Formula & Space group & System & Method & Remark & Result & observed \\
\hline
ZnLuAlTe4 & I-4 & - & PBEsol & - & cell length a 6.388 Å; c 11.41 Å; ρ$_{calc}$ 5.547 g cm⁻³; avg. NN distance r$_{NN}$ 2.667 Å & - \\
Li3NpS4 & Fmmm & - & PBEsol & doubtful & max. atomic spin moment m$_s$ 2.184 μ_B & - \\
Y$_4$SiGeTe$_2$ & Cmmm & - & PET-OMat-S (machine-learned potential) & without LO-TO splitting & top zone-centre optical mode 231 1/cm & - \\
MoP2 & Cmc21 & -0.75% uniaxial strain along [100] & PBEsol & - & density of states within about 0.2 eV of the Fermi energy 0.161 states/eV per atom; E$_{strained}$ − E$_{unstrained}$ 0.728 meV/atom; σ$_{uniaxial}$ (tensile > 0) -2.172 GPa & - \\
CuVF6 & R-3 & - & PBEsol & doubtful & m$_h$* (harmonic average over directions) 1.182 m_0 & - \\
C$_{12}$H$_{20}$CoN$_2$O$_{12}$ & C2/m & at 1 GPa & r2SCAN+rVV10 & - & lowest ω$_{opt}$(Γ) (< 0 if imaginary) -599.1 1/cm & - \\
Hf$_2$ZrTiSi$_4$ & Pm & -4.5% uniaxial strain along [100], other dimensions held & r2SCAN & - & computed E$_{gap}$ 0.00 eV & - \\
TiNb$_2$Ga$_3$ & Cmmm & - & HSE06 & - & computed E$_{gap}$ 0.00 eV & - \\
Zn2HgSe2Te & Cm & - & PET-MAD-S 1.6 (machine-learned potential) & - & V/N 26.7 Å3/atom & - \\
Cu$_4$CoSi$_2$S$_7$ & C2 & - & PBEsol & not the ground state & net magnetic moment μ 0.21 μB/atom & - \\
C$_{10}$H$_{10}$F$_6$IN$_2$P & C2/m & - & LDA & doubtful: it includes the strain energy of another functional's geometry & formation energy from the elements -0.77 eV per atom & - \\
ZnCdGe$_2$P$_2$As$_2$ & C2 & +1.5% shear strain between [010] and [100] & r2SCAN & - & m$_h$* (harmonic average over directions) 0.152 m_0; E$_{strained}$ − E$_{unstrained}$ 0.868 meV/atom; stress in shear 0.823 GPa & - \\
TiNbSi$_2$As$_2$ & P4mm & - & HSE06 & - & lowest ω$_{opt}$(Γ) (< 0 if imaginary) 117.2 1/cm & - \\
pentafluorophenylsilver (AgC$_6$F$_5$) & Cmcm & +1.12% shear strain between [001] and [100] & HSE06+D3 & - & conduction-band effective mass 1.47 m_0 & - \\
Nb$_3$CoNi$_2$Si$_3$ & P3m1 & -0.5% biaxial strain in the (0001) plane & PBEsol & - & V/N 14.7 Å3/atom & - \\
NbAlN & P4/nmm & - & r2SCAN & doubtful: the cell is unstable against strain in DFT & second-order elastic constant C$_{44}$ 134.1 GPa; Poisson's ratio (Hill) 0.265; longitudinal wave velocity of the polycrystalline aggregate 7.423 km/s; transverse elastic wave velocity in the polycrystal 4.199 km/s; elastic Debye temperature θ$_D$ 603.5 K & - \\
IrMn & P4/mmm & +2.4% shear strain between [110] and [001] & rVV10 & doubtful: the result may have an error that comes from the set-up or the analysis & max. atomic spin moment m$_s$ 2.182 μ_B & - \\
Ga7P2As4Sb & R3m & - & PBEsol & - & formation energy from the elements -0.28 eV per atom & - \\
MgCd$_2$Hg$_2$Se$_5$ & I$\bar{4}$m2 & +0.8% biaxial strain in the (001) plane & revM11 & doubtful: the k-mesh, or the interpolation on it, may be too coarse & computed E$_{gap}$ 6.11 eV & - \\
ZrCr6Ge6 & P6/mmm & -1.5% uniaxial strain along [0001] & r2SCAN & - & V/N 13.7 Å3/atom & - \\
Fe3GaC2 & P63/mmc & - & PET-OMat-S (machine-learned potential) & without LO-TO splitting & top zone-centre optical mode 622 1/cm & - \\
CaSc$_2$FeO$_6$ & R$\bar{3}$ & - & WC & - & density of states within about 0.2 eV of the Fermi energy 0.563 states/eV per atom; spin polarisation of the electronic states near the Fermi level -100 %; max. atomic spin moment m$_s$ 1.627 μ_B & - \\
Ti$_3$AuIn$_2$ & P4/mmm & - & r2SCAN & - & second-order elastic constant C$_{33}$ 171.8 GPa; second-order elastic constant C$_{44}$ 87.55 GPa; Poisson's ratio (Hill) 0.286; longitudinal wave velocity of the polycrystalline aggregate 4.782 km/s; transverse elastic wave velocity in the polycrystal 2.616 km/s; elastic Debye temperature θ$_D$ 329.9 K & - \\
Sr4PbO5 & I4/mmm & - & SevenNet-l3i5 (machine-learned potential) & without LO-TO splitting & top zone-centre optical mode 392 1/cm & - \\
Pt$_2$Pd$_8$MgInGe$_2$ & I4/mmm & +1.2% biaxial strain in the (001) plane & MS-B86bl & - & density of states within about 0.4 eV of the Fermi energy 0.679 states/eV per atom & - \\
Ni2CoCuSn4 & P-3m1 & on the lattice of Ni2AuCuSn4 & SCAN+rVV10 & - & density of states within about 0.2 eV of the Fermi energy 0.625 states/eV per atom & - \\
BaLaTe2F & P4/nmm & - & r2SCAN & - & V/N 33.5 Å3/atom & - \\
manganese telluride (MnTe) & I$\bar{4}$m2 & - & r2SCAN-L & - & computed E$_{gap}$ 1.64 eV & MnTe (P63/mmc): band gap 1.3 eV (roughly, an indirect gap, at liquid-helium temperature, on a bulk sample) \\
K$_2$PbBr$_6$ & I4/m & - & PBEsol+D3 & - & V/N 31.5 Å3/atom & - \\
Ru$_7$PtNi$_2$ & P3m1 & - & PET-OMat-S (machine-learned potential) & - & lowest ω$_{opt}$(Γ) (< 0 if imaginary) 41.86 1/cm & - \\
Hf$_2$TiSSe$_5$ & P3m1 & +0.5% biaxial strain in the (0001) plane & HSE06+D3 & - & cell length a 3.677 Å; c 18.63 Å; ρ$_{calc}$ 6.329 g cm⁻³; avg. NN distance r$_{NN}$ 2.598 Å; shortest Se nearest-neighbour distance 2.572 Å; distance from selenium to the furthest atom in its first coordination sphere 2.659 Å & - \\
NbW$_2$MoSe$_8$ & Imm2 & - & r2SCAN+D3(BJ) & - & formation energy from the elements -0.73 eV per atom & - \\